First-principles data

Within DFT-LDA, GeSi4C5 (space group R3m) is found to have a volume of 11.2 Å³ per atom.
Within MACE-MPA-0 (machine-learned potential), Sn2PbSrO6 (space group I-42m, no. 121) is found to have a volume of 13.8 Å³ per atom.
Within PBE+D3(BJ), W4Se5Te3 (space group Cm, no. 8) is found to have a volume of 21.5 Å³ per atom.
Within GGA-PBE, CoPdCaSb2 (space group P-4m2, no. 115) is found to have a volume of 22.2 Å³ per atom.
Within MACE-MPA-0 (machine-learned potential), Ga2In3N5 (space group R-3m, no. 166) is found to have an elastic constant C44 of 87.83 GPa, a Poisson's ratio (Hill average) of 0.288, a longitudinal speed of sound in a polycrystal of 6.146 km/s, a transverse speed of sound in a polycrystal of 3.351 km/s and an elastic Debye temperature of 490.5 K.
Sn2Ag5Pd (space group Pmm2, no. 25) (+1% biaxial strain in the (100) plane) was studied in MACE-MPA-0 (machine-learned potential), where its volume equals 19.1 Å³ per atom.
Within GGA-PBEsol, MoHfSi (space group Ima2, no. 46) is found to have a density of 10.45 g/cm³, a mean distance to the nearest neighbour of 2.595 Å, a lattice constant a of 5.063 Å, a lattice constant b of 6.226 Å, a lattice constant c of 6.098 Å and a mean distance from the Mo site to its 4 nearest neighbours of 2.597 Å.
Within SevenNet-l3i5 (machine-learned potential), CrTiPb2O6 (space group P4/mmm, no. 123) is found to have a shear modulus (Hill average) of 67.67 GPa, a Young's modulus (Hill average) of 177.1 GPa, an elastic constant C11 of 241.6 GPa, an elastic constant C12 of 129.3 GPa, an elastic constant C13 of 116.4 GPa and an elastic constant C33 of 194.9 GPa.
Mg3Pd2 (space group P-3m1, no. 164) (on the lattice of Pd2In3) was studied in GGA-PBEsol, where its mean distance to the nearest neighbour equals 2.717 Å and its mean distance from the Mg site to its first shell of neighbours equals 2.952 Å.
TaLuO4 (space group P2/c, no. 13) was studied in MACE-MPA-0 (machine-learned potential) (remark: doubtful: this method may have relaxed the cell to another structure than the given one), where its volume equals 12.6 Å³ per atom. Experiment gives it a volume of 11.92 Å³/atom (diffraction).
Within HSE06@PBE, WMo3O12 (space group Pm) (-2.4% uniaxial strain along [100]) is found to have a calculated band gap of 2.32 eV.
CaLu2S4 (space group Fd-3m, no. 227) was studied in LAK (remark: doubtful: it includes the strain energy of another functional's geometry), where its formation energy equals -2.40 eV per atom.
Within rSCAN, CuTi (space group P-6m2, no. 187) is found to have a density of states within about 0.2 eV of the Fermi level of 1.118 states/eV per atom and a mean Fermi velocity of 2.883 10⁵ m/s.
fluorite-type HgF2 was studied in HSE06+SOC, where its calculated smallest direct gap equals 2.496 eV.
Within r²SCAN, Al2NiCo (space group P4/mmm, no. 123) (at 12 GPa) (remark: without LO-TO splitting) is found to have a highest zone-center phonon frequency of 433 cm⁻¹.
GaS (space group R3m, no. 160) was studied in PBE+D3(BJ), where its hole mass (harmonic mean over directions) equals 0.400 m_e.
Within r²SCAN, pyrargyrite Ag3SbS3 (at 2 GPa) is found to have a hole mass (harmonic mean over directions) of 0.437 m_e.
Within MACE-MPA-0 (machine-learned potential), Ti9ZrGe6 (space group Amm2, no. 38) (at 9 GPa) is found to have a volume of 15.6 Å³ per atom.
SnPbO3 (space group Pm-3m, no. 221) (at 5 GPa) was studied in DFT-LDA, where its lattice constant a equals 3.999 Å, its density equals 9.708 g/cm³ and its mean distance to the nearest neighbour equals 2.165 Å. In experiments on SnPbO3 (phase not stated) at ambient pressure, the density is 8.1 g/cm³.
Within PBE+D3(BJ), MoNbS2Se2 (space group P3m1, no. 156) is found to have a volume of 19.1 Å³ per atom.
Mg5CdO6 (space group C2/m) was studied in GGA-PBE, where its density equals 4.408 g/cm³, its mean distance to the nearest neighbour equals 2.107 Å, its lattice constant a equals 13.43 Å, its lattice constant b equals 3.073 Å, its lattice constant c equals 6.189 Å and its β of the conventional cell equals 103.3 °.
Within CHGNet 0.3.0+D3(BJ) (machine-learned potential), Pb2SnTiO6 (space group P4/mmm) is found to have a volume of 13.1 Å³ per atom.
Y6ScInN8 (space group C2/m) (+2.25% uniaxial strain along [001]) was studied in GGA-PBE, where its calculated band gap equals 0.53 eV.
Al2SiO5 (space group C2/c) was studied in GGA-PBEsol, where its calculated smallest direct gap equals 5.768 eV. Experimentally, Al2SiO5 (Pnma) has a band gap of 9.1 eV (single crystal, XPS valence edge plus core-level electron energy loss onset).